At the r²SCAN level, B2O5Pb2 in #1 (remark: without LO-TO splitting) shows a highest phonon wavenumber at q = 0 (without LO–TO splitting) of 1336 cm-1.
According to r²SCAN, magnesium tellurite in #62 (remark: without LO-TO splitting) has a highest phonon wavenumber at q = 0 (without LO–TO splitting) of 715 cm-1.
When ZnMoO4 (P2/c) is measured, the highest zone-centre phonon is 878 cm⁻¹ (powder, FT-Raman). At the r²SCAN level, zinc molybdate in #13 (remark: without LO-TO splitting) shows a highest phonon wavenumber at q = 0 (without LO–TO splitting) of 879 cm-1.
At the r²SCAN level, the tantalum niobium oxide TaNbO5 in #9 (remark: without LO-TO splitting) shows a highest phonon wavenumber at q = 0 (without LO–TO splitting) of 959 cm-1.
At the r²SCAN level, DyAg2In intermetallic in #225 (remark: without LO-TO splitting) shows a highest phonon wavenumber at q = 0 (without LO–TO splitting) of 129 cm-1.
At the r²SCAN level, ordered Cs0.25K0.25Na0.5Li3SiO4 in #87 (remark: without LO-TO splitting) shows a highest phonon wavenumber at q = 0 (without LO–TO splitting) of 946 cm-1.
According to r²SCAN, the calcium palladium germanide Ca3Pd4Ge4 in #71 (remark: without LO-TO splitting) has a highest phonon wavenumber at q = 0 (without LO–TO splitting) of 254 cm-1.
At the r2SCAN+rVV10 level, copper(I) tetrabromoaluminate in #112 (remark: without LO-TO splitting) shows a highest phonon wavenumber at q = 0 (without LO–TO splitting) of 408 cm-1.